Simulation summary

## Li3GaGe2 [Cmcm], wavelength: 633, thickness: 10
DFT-r2SCAN results
yellowness b*: -2
chroma C*: 2
share of sunlight that a flat surface absorbs: 39 %
transmittance of daylight through a film 10 nm thick: 38 %
width of the hyperbolic range of photon energy: 1.21 eV
contrast of the reflectance between polarisations at 633 nm: 61 points

## Ge2Ta2O9 [No. 167]
DFT-r2SCAN results
shear modulus: 123 GPa
Young's modulus: 304 GPa

## Li7MgCu4Ge3Si [P-43m]
r²SCAN+rVV10 results
contrast of the reflectance between polarisations at 633 nm: 0 points
redness a* less yellowness b*: 76

## Ga5P3Se3 [No. 25]
DFT-HSE06 results
computed least direct gap: 1.74 eV

## Ag2AuGe [No. 25]
DFT-r2SCAN results
spin polarisation of the current, negative for the minority spin: 0.00 %
lowest plasma frequency of any direction: 6.05 eV
highest plasma frequency of any direction: 7.60 eV
resistivity times mean free path: 11.7 10⁻¹⁶ Ω m²
resistivity times mean free path, along the best axis: 10.4 10⁻¹⁶ Ω m²
resistivity times mean free path, along the worst axis: 14.4 10⁻¹⁶ Ω m²

## Ruddlesden-Popper distrontium titanate
DFT-r2SCAN results
bulk modulus: 139 GPa

## Ti2TaWC4 [No. 10]
linear response in r²SCAN results
electron-phonon coupling λ: 0.88

## InGaF6 [Fm-3m]
DFT-r2SCAN results
magnetic moment: 0.0 μB per atom

## PaPtGa [No. 216]
DFT-r2SCAN results
formation energy: -0.8 eV per atom

## Hf2Ir4InSn [No. 123]
DFT-r2SCAN results
magnetic moment: 0.0 μB per atom

## KNaCaSiS4 [I212121]
DFT-r2SCAN results
lattice thermal conductivity in its best direction at 300 K by the Boltzmann equation in r2SCAN: 1.61 W/(m K)

## Cu2In6O5Br5(001) surface [No. 71]
DFT-r2SCAN results
surface energy: 0.0 J/m²

## Sr6La2Al4O15 [No. 9]
DFT-HSE06 results
computed band gap: 5.5 eV

## Ti2O3 (dititanium trioxide) [No. 167]
a learned potential, quasi-harmonic to first order, on a structure that the potential relaxed and DFT didn't results
thermal expansion along c at 300 K by a learned potential: 12.6 10⁻⁶/K
measured: linear thermal expansion coefficient = 26 10⁻⁶/K (along c, 283 to 333 K)

## TaSb3O8 [No. 2]
Meep, on r²SCAN+rVV10 with the gap of HSE06 results
wire-grid extinction ratio at 193 nm: 37.0 dB
wire-grid transmittance at 193 nm: 22 %

## Hg2MoO4 [C2/c]
DFT-HSE06 results
computed band gap: 3.2 eV

## Cs2TlP7(100) surface [No. 9]
r²SCAN+rVV10 results
surface energy: 0.3 J/m²

## Li2MgGa4 [No. 194]
DFT-r2SCAN results
formation energy: -0.3 eV per atom

## O3-NaVS2 [R-3m]
r²SCAN+rVV10 results
volume: 18 Å³ per atom
measured: NaVS2 (R3m): volume = 16.98 Å³/atom (diffraction)

## AgScTeSe [No. 156]
r²SCAN+rVV10 results
shear modulus: 18 GPa
Young's modulus: 49 GPa

## Zr2Ir [No. 140]
DFT-r2SCAN results
density: 10.19 g/cm³
energy above competing phases: 33 meV/atom
cohesive energy: 6.90 eV/atom
states at Fermi level: 0.97 per eV per atom

## SrCaPbSe3 [I4mm], temperature: 300
Boltzmann equation in r²SCAN+rVV10 results
mean lattice thermal conductivity at 300 K by the Boltzmann equation in r2SCAN: 3.27 W/(m K)
lattice thermal conductivity in its worst direction at 300 K by the Boltzmann equation in r2SCAN: 1.90 W/(m K)
ratio of the best direction's lattice thermal conductivity to the worst's at 300 K by the Boltzmann equation in r2SCAN: 2.08
mean width of the phonons, as a share of their frequency, at 300 K by the Boltzmann equation in r2SCAN: 2.69 %
share of the lattice thermal conductivity that is tunnelling between modes at 300 K by the Boltzmann equation in r2SCAN: 5.40 %

## V2SiO5 [Fddd], (011) surface
DFT-r2SCAN results
surface energy: 1.6 J/m²

## Li2Cd3SiTe3S3 [P1]
DFT-r2SCAN results
density: 4.55 g/cm³
energy above competing phases: 66 meV/atom
cohesive energy: 3.05 eV/atom

## Al2TeSe4 [No. 87]
r²SCAN+rVV10 results
density: 4.56 g/cm³
energy above competing phases: -2 meV/atom
cohesive energy: 3.69 eV/atom

## V4P3N [No. 194]
DFT-r2SCAN results
formation energy: -1.0 eV per atom

## KNaGa2Bi2Sb6 [No. 31]
DFT-HSE06 results
computed band gap: 0.6 eV

## GaAlN2 [No. 156]
B3LYP results
static dielectric constant: 9

## LiMg2GaTe4 [No. 121], temperature: 300
Boltzmann equation in r²SCAN results
mean lattice thermal conductivity in r2SCAN at 300 K: 7.1 W/(m K)
lattice thermal conductivity in its worst direction at 300 K by the Boltzmann equation in r2SCAN: 6.39 W/(m K)
ratio of the best direction's lattice thermal conductivity to the worst's at 300 K by the Boltzmann equation in r2SCAN: 1.31
mean width of the phonons, as a share of their frequency, at 300 K by the Boltzmann equation in r2SCAN: 1.12 %
share of the lattice thermal conductivity that is tunnelling between modes at 300 K by the Boltzmann equation in r2SCAN: 0.97 %

## Cs2GeCl2F2 [No. 62]
DFT-r2SCAN results
electronic permittivity by r2SCAN: 2.58

## W2CuAl4Si [No. 115]
DFT-r2SCAN results
formation energy: -0.1 eV per atom

## KN3H [P1]
DFT-HSE06 results
formation energy: -0.1 eV per atom